{"compound": "PbGa₈Ti₇O₂₈", "space_group": "No. 1", "method": "HSE06 hybrid DFT", "V/N [Å³ per atom]": 12.6}
{"compound": "perovskite YTiO₃", "method": "r2SCAN+U", "heat of formation [eV per atom]": -3.60}
{"compound": "Ba₂NiGe₂", "space_group": "No. 65", "method": "r2SCAN meta-GGA", "heat of formation [eV per atom]": -0.57}
{"compound": "CsBa7Sc4Nb4O24", "space_group": "P-43m", "method": "r2SCAN meta-GGA", "V/N [Å³ per atom]": 14.1}
{"compound": "Y₃Sb₅O₁₂", "space_group": "No. 217", "method": "r2SCAN meta-GGA", "V/N [Å³ per atom]": 15.7}
{"compound": "LaYMgTeSe₃", "space_group": "No. 62", "method": "r2SCAN meta-GGA", "bulk modulus K [GPa]": 39}
{"compound": "MgAl₄SiAs₆", "space_group": "No. 113", "method": "derived from HSE06, and from the study of doping limits (r2SCAN, against HSE06's band edges)", "separation of the n-type and p-type Fermi-level pinning energies [eV]": 0.63}
{"compound": "NH₄RbCd₂F₆", "space_group": "No. 31", "method": "r2SCAN+rVV10", "bulk modulus K [GPa]": 67}
{"compound": "MgNi₂O₄", "space_group": "No. 74", "method": "r2SCAN+U", "heat of formation [eV per atom]": -1.60}
{"compound": "Ti16Ge8O47Te", "space_group": "P1", "method": "HSE06 hybrid DFT", "V/N [Å³ per atom]": 19.8}
{"compound": "(1 3 2) Mg₂V₂O₇ surface", "space_group": "No. 12", "method": "r2SCAN meta-GGA", "surface formation energy [J/m2]": 0.80}
{"compound": "NiAg6Au17", "space_group": "P-62m", "system": "(0001) surface, slab: large", "method": "the study of adsorption in BEEF-vdW (on RPBE's structures)", "BEEF-vdW ensemble standard deviation of the COOH adsorption energy [eV]": 0.20, "BEEF-vdW ensemble standard deviation of the HCOO adsorption energy [eV]": 0.22, "BEEF-vdW error estimate for the adsorption energy of COOH relative to that of HCOO [eV]": 0.10}
{"compound": "CuGe2N3", "space_group": "Cmc21", "method": "HSE06 hybrid DFT", "theoretical Eg [eV]": 1.50}
{"compound": "SrSn₃O₇", "space_group": "No. 2", "method": "r2SCAN meta-GGA", "bulk modulus K [GPa]": 157}
{"compound": "MgSi2B12", "space_group": "Pbam", "method": "r2SCAN meta-GGA", "V/N [Å³ per atom]": 9.4, "lab value": "MgSi2B12 (Pnma): volume = 9.35 Å³/atom (diffraction)"}
{"compound": "SrTi₂Ta₄N₁₀", "space_group": "No. 8", "method": "r2SCAN meta-GGA", "heat of formation [eV per atom]": -1.36}
{"compound": "Mg₂SeS", "space_group": "No. 166", "method": "the study of doping limits (r2SCAN+rVV10, against HSE06's band edges)", "EF − EV at the p-type doping limit [eV]": -0.22, "n-type doping limit below the conduction band minimum [eV]": -0.07, "larger of the doping-limit offsets EC − E_lim(n) and E_lim(p) − EV [eV]": -0.07}
{"compound": "CsTh3N4", "space_group": "R-3m", "method": "r2SCAN+rVV10", "net magnetization [μ_B/atom]": 0.00}
{"compound": "(20-21) MnRu₃ surface", "space_group": "No. 194", "method": "r2SCAN meta-GGA", "surface formation energy [J/m2]": 2.67}
{"compound": "LiCaTeI", "space_group": "P-3m1", "method": "HSE06 hybrid DFT", "theoretical Eg [eV]": 3.60}
{"compound": "Rb2HgSe2", "space_group": "C2/m", "method": "r2SCAN+rVV10", "heat of formation [eV per atom]": -0.98}
{"compound": "CuMg3AlTe5", "space_group": "P3m1", "system": "(0001) surface", "method": "r2SCAN+rVV10", "surface formation energy [J/m2]": 0.04}
{"compound": "TiNbTc", "space_group": "No. 156", "method": "r2SCAN meta-GGA", "G [GPa]": 75, "Young's modulus (Y) [GPa]": 200}
{"compound": "Ti₆TaPd₉", "space_group": "No. 129", "method": "r2SCAN meta-GGA", "V/N [Å³ per atom]": 15.6}